DFT results

When GaAl₂N₃ (space group I4̄m2, #119) is calculated with DFT-LDA, the calculated smallest direct gap is 3.362 eV. Experimentally, GaAl2N3 (alloy, P63mc) has a band gap of 4.87 eV (film, optical transmittance and reflectance).
When InAl2N3 (space group Cmc21) is calculated with GW (G0W0 from r²SCAN), the calculated smallest direct gap is 3.717 eV.
We ran DD-RSH-CAM on Cs2Y2S3Te (space group P3m1) (-1.5% biaxial strain in the (0001) plane) and found that its calculated smallest direct gap is 2.711 eV.
We ran HSE12 on Ti₃Sn₂S₅Se₅ (space group P3m1, #156) (at 2 GPa) (remark: doubtful) and found that its calculated smallest direct gap is 0.651 eV.
When GeSi9C2 (space group Pmm2) is calculated with HSE (remark: doubtful), the calculated smallest direct gap is 0.216 eV.
We ran HSE12s+SOC on Sb₂Se₂Te (space group R3̄m, #166) (-2% uniaxial strain along [11-20]) and found that its calculated smallest direct gap is 0.440 eV.
We ran DFT-LDA on Ag4Cl3Br (space group I-42m) (+1.5% uniaxial strain along [001], other dimensions held) and found that its calculated smallest direct gap is 0.906 eV.
When MgHgZn₃Te₅ (space group R3m, #160) is calculated with r²SCANh, the calculated smallest direct gap is 1.415 eV.
When Ruddlesden-Popper strontium orthotitanate is calculated with r²SCAN+D3(BJ)-ATM, the calculated smallest direct gap is 2.596 eV.
When ZnHfO₃ (space group R3̄, #148) is calculated with PBE0, the calculated smallest direct gap is 6.730 eV.
We ran HISS+SOC on Cu3PO4 (space group P-3m1) and found that its calculated smallest direct gap is 3.095 eV.
We ran CAM-B3LYP on barium aluminum tantalate (space group Fm3̄m, #225) (+1.5% uniaxial strain along [001]) and found that its calculated smallest direct gap is 8.266 eV.
When Hf₂SnS₄Se₂ (space group Cm, #8) is calculated with DD-r²SCANH+SOC, the calculated smallest direct gap is 1.639 eV.
When Ba₂Nb₂O₇ (space group C2/m, #12) (-1.5% uniaxial strain along [010]) is calculated with mBEEF, the calculated smallest direct gap is 5.038 eV.
We ran GGA-PBEsol on MgCd₂Zn₄O₇ (space group Cm, #8) (-1% biaxial strain in the (001) plane) and found that its calculated smallest direct gap is 0.742 eV.
When Al3As2Sb (space group P3m1) (at 1 GPa) is calculated with DFT-LDA, the calculated smallest direct gap is 0.385 eV.
When Na₃MoO₃F₃ (space group R3, #146) (-4.5% biaxial strain in the (0001) plane) is calculated with r²SCAN0, the calculated smallest direct gap is 6.873 eV.
When HfSi₅C₆ (space group R3, #146) is calculated with HSE, the calculated smallest direct gap is 2.999 eV.
We ran B1WC on BeZnSe₂ (space group P4̄m2, #115) (+2% uniaxial strain along [001]) and found that its calculated smallest direct gap is 3.277 eV.
We ran HSE06+D3(BJ) on CaSbS₂Br (space group C2/m, #12) and found that its calculated smallest direct gap is 2.392 eV.
We ran HSE on Ca3Sc4O9 (space group R3) (on the lattice of Sr3Sc4O9) and found that its calculated smallest direct gap is 5.542 eV.
When MgZnSSe (space group Pmm2, #25) (-1% biaxial strain in the (001) plane) is calculated with MS0, the calculated smallest direct gap is 2.790 eV.
When Sr2CdO3 (space group Imm2) (+2.4% biaxial strain in the (001) plane, other dimensions held) is calculated with HSE, the calculated smallest direct gap is 2.942 eV, the energy relative to the unstrained cell is 10.64 meV/atom and the mean in-plane stress, positive in tension is 4.388 GPa.
We ran HSE on zinc-blende AlAs (space group F-43m) (-1.5% biaxial strain in the (001) plane) and found that its calculated smallest direct gap is 2.968 eV. As measured, unstrained AlAs (F-43m) has a smallest direct gap of 2.9 eV (300 K).
We ran HSE on SnSi₃ (space group P3m1, #156) (-1% uniaxial strain along [0001]) and found that its calculated smallest direct gap is 0.620 eV.
When delafossite copper aluminum oxide (space group R3̄m, #166) (+2% uniaxial strain along [0001]) is calculated with CAM-B3LYP, the calculated smallest direct gap is 7.177 eV.
When NaAg₄Cl₅ (space group I4/mmm, #139) (+1.5% uniaxial strain along [001]) is calculated with HSE, the calculated smallest direct gap is 3.942 eV, the energy relative to the unstrained cell is 0.449 meV/atom and the uniaxial stress, positive in tension is 0.428 GPa.
We ran DD-r²SCANH on AlB₂N₂P (space group I4̄m2, #119) and found that its calculated smallest direct gap is 2.478 eV.
We ran HSE on hexagonal lithium peroxide (space group P6₃/mmc, #194) (-1% biaxial strain in the (11-20) plane) and found that its calculated smallest direct gap is 4.513 eV. Experiment gives unstrained LiO (P63/mmc) an optical gap of 3.0 eV (powder, 295 K, UV/Vis diffuse reflectance).
When HfSi₂GeO₈ (space group Cmmm, #65) is calculated with HSE03, the calculated smallest direct gap is 4.818 eV.
We ran B3LYP on Ga₂AlN₃ (space group I4̄m2, #119) (at 2.5 GPa) and found that its calculated smallest direct gap is 4.301 eV. In experiments on Ga2AlN3 (alloy, P63mc), the band gap is 4.09 eV (film, photoluminescence peak).
We ran r²SCAN on MgZn₂In₂O₆ (space group R3m, #160) (on the lattice of CdZn2In2O6) and found that its calculated smallest direct gap is 1.078 eV.